Computed values

1. Ag18MnN6Se5O18 (P1): r2SCAN V/N 14.7 Å³ per atom
2. B19 WIr (Pmma, orthorhombic): PBEsol V/N 14.7 Å³ per atom; vs experimental value: volume 14.78 Å³/atom (diffraction)
3. LaCuTeSe (P2₁/c, monoclinic): r2SCAN+rVV10 V/N 24.7 Å³ per atom
4. SmPd₃Te₄ (Pm3̄n, cubic): r2SCAN V/N 26.5 Å³ per atom
5. PbTi₉O₂₀ (C2/m, monoclinic): r2SCAN V/N 10.8 Å³ per atom
6. Ag2S (P21/c): LDA V/N 17.7 Å³ per atom; vs experimental value: volume 17.97 Å³/atom (diffraction)
7. Sr₃AlGe₂ (Pnma, orthorhombic): r2SCAN V/N 30.4 Å³ per atom
8. Ti₃GeO₈ (P2/m, monoclinic): HSEsol V/N 9.8 Å³ per atom
9. BeCdSn₂P₄ (I4̄, tetragonal): r2SCANh V/N 22.4 Å³ per atom
10. MnBr₂ (P3̄m1, trigonal): r2SCAN+rVV10 V/N 26.5 Å³ per atom
11. Y₃ZrO (Pm3̄m, cubic): r2SCAN V/N 23.3 Å³ per atom
12. Co4Rh (P21/m): r2SCAN V/N 11.4 Å³ per atom
13. Rb₈Li₈Mg₇CrO₁₆ (P1, triclinic): r2SCAN V/N 14.0 Å³ per atom
14. MgSiSbP (I2₁2₁2₁, orthorhombic): r2SCAN V/N 25.0 Å³ per atom
15. La₃BiO₇ (Cmcm, orthorhombic): r2SCAN V/N 16.0 Å³ per atom
16. Ba7MgSn12O32 (Cm): r2SCANh V/N 16.1 Å³ per atom